r2SCAN+rVV10 run on epsilon-molybdenum trioxide finished: lattice constant a = 3.906 Å, lattice constant b = 3.677 Å, lattice constant c = 7.077 Å; vs lab value: a = 3.954, b = 3.687, c = 7.095 Å (on the paper's own axes)
GGA-PBEsol run on rhombohedral MoTiBa3O8 in R3m finished: lattice constant a = 5.900 Å, lattice constant c = 21.33 Å
GGA-PBEsol run on monoclinic ZnHg4CdSe6 in Cm, substitutional P impurity at the Se site (P_Se) (site 4 of 4), 4.17% P substitution finished: lattice constant a = 7.388 Å, lattice constant b = 12.77 Å, lattice constant c = 7.372 Å, mean distance from the doped site to its 4 nearest neighbours = 2.417 Å, change in volume per atom = -0.691 %
GGA-PBE run on trigonal Ga2InScO6 in P-3m1, substitutional P impurity at the O site (P_O) (next to 1 Ga and 3 Sc), 1 out of 18 finished: lattice constant a = 3.360 Å, lattice constant c = 12.72 Å, mean distance from the doped site to its 4 nearest neighbours = 2.537 Å, change in volume per atom = 6.825 %
GGA-PBE run on rhombohedral In3Sc4N7 in R-3m finished: lattice constant a = 3.257 Å, lattice constant c = 55.63 Å
GGA-PBE run on InGaPAs in Pmm2, under -1% of biaxial strain in the (001) plane ({001} on the underlying tetragonal axes) finished: lattice constant a = 4.070 Å, lattice constant b = 4.097 Å, lattice constant c = 5.938 Å
PBE+D3(BJ) run on rhombohedral Sb2Se2Te in R-3m, with +3% equibiaxial strain parallel to (0001) in the ordered crystal's frame finished: lattice constant a = 4.232 Å, lattice constant c = 27.96 Å; vs lab value: unstrained Sb2Se2Te (tetradymite type, R-3m): a = 4.105 Å
GGA-PBEsol run on ZrMoN2 in P-6m2, C substituting for N, 1 in 18 finished: lattice constant a = 2.985 Å, lattice constant c = 5.566 Å, mean distance from the doped site to its 7 nearest neighbours = 2.259 Å, change in volume per atom = 0.214 %